Computed values

With rev-vdW-DF2, we obtain for monoclinic O4 Ru1 in C2/c, no. 15 ((001)-plane biaxial strain: -2%) a volume of 14.8 Å³/atom.

Experimentally, Br (Cmce) at ambient pressure has a volume of 31.89 Å³/atom (5 K, diffraction). With rVV10, we obtain for monoclinic Br in C2/m, no. 12 (at 2 gigapascals) a volume of 29.0 Å³/atom.

Calculations on rhombohedral F6 Sb1 Tl1 in R-3, no. 148 with PBEsol (remark: doubtful: two programs disagree under PBEsol) yield a volume of 19.9 Å³/atom.

With HSE06, we obtain for RbPbBr3 in R-3c a volume of 40.0 Å³/atom.

Calculations on In5AsSb4 in R3m with AM05 yield a volume of 33.7 Å³/atom.

Calculations on orthorhombic Co2 Cu1 Nb1 Ti1 in Pmc2_1, no. 26 with PET-OMat-S (machine-learned potential) yield a volume of 13.8 Å³/atom.

In experiments on CdS (F-43m) at ambient pressure, the volume is 24.81 Å³/atom (diffraction). With r²SCAN, we obtain for CdS in R3m (at 6 GPa) a volume of 23.4 Å³/atom.

Calculations on Cd8SeS3Te4 in Pm (at 3 GPa) with PBEsol yield a volume of 28.1 Å³/atom.